Task: estimate the HSE06 result for bismuth orthotantalate (BiTaO4) (space group No. 88).
Answer: lowest optical-branch frequency at the BZ center (negative for an imaginary mode) 51.49 cm⁻¹

Task: estimate the r2SCAN result for MgO (space group Fm-3m) (+1.5% shear strain between [001] and [110]) (remark: without LO-TO splitting).
Answer: maximum zone-center phonon frequency (no LO-TO splitting) 399 cm⁻¹
As measured, unstrained MgO (rocksalt, Fm-3m) has a highest zone-centre phonon of 401 cm⁻¹ (powder, IR absorption).

Q: What does PBEsol give for PdAu (space group No. 164)?
A: The DOS within ~0.2 eV of E_F is 1.047 states/eV per atom, the avg. Fermi velocity v_F is 3.461 10⁵ m/s, the polarization-averaged intraband plasma energy is 5.650 eV, the ω_p (basal plane) is 5.811 eV, the intraband plasma frequency ω_p (E ∥ c) is 5.313 eV and the orientationally averaged ρλ figure of merit is 8.755 10⁻¹⁶ Ω m².

Q: What does LDA give for Lu2Sn (space group P63/mmc)?
A: The DOS within ~0.2 eV of E_F is 1.270 states/eV per atom.

Task: estimate the PBEsol+D3(BJ) result for NaMgP (space group R-3m) (on the lattice of NaMgAs).
Answer: calculated minimum vertical band gap 1.272 eV

Q: What does rSCAN give for MgRuZn (space group No. 74)?
A: The calculated energy gap is 0.00 eV.

Q: What does PBEsol+DMFT give for WNi2Al3 (space group No. 123)?
A: The maximum PM-phase persistent d-shell moment is 0.018 Bohr magnetons, the largest instantaneous d-shell moment m_inst is 0.924 Bohr magnetons and the quasiparticle mass enhancement factor m*/m_b is 1.068.

Q: What does PBEsol give for YAuO2 (space group R-3m)?
A: The static ε_r is 12.1.

Task: estimate the AM05 result for KGaTe2 (space group I-42d).
Answer: average volume per atom 37.0 A^3/atom

Task: estimate the PET-OMat-S+D3(BJ) (machine-learned potential) result for 1T-HfSe2 (space group P-3m1) (-1% uniaxial strain along [0001]).
Answer: lattice thermal conductivity at 300 K, averaged over x, y and z 6.842 W/(m·K), κ_L (⊥ c, 300 K) 9.090 W/(m·K), c-axis component of the lattice thermal conductivity tensor at 300 K 2.346 W/(m·K) and average κ_L at 300 K (isotopically pure) 6.920 W/(m·K)

Task: estimate the PBEsol result for Mg6Hf2ZrIn3 (space group C2/m).
Answer: lowest optical-branch frequency at the BZ center (negative for an imaginary mode) 75.47 cm⁻¹

Task: estimate the PBEsol result for Ga4P3As (space group No. 156) (+1% biaxial strain in the (11-20) plane, other dimensions held).
Answer: lowest optical-branch frequency at the BZ center (negative for an imaginary mode) 55.33 cm⁻¹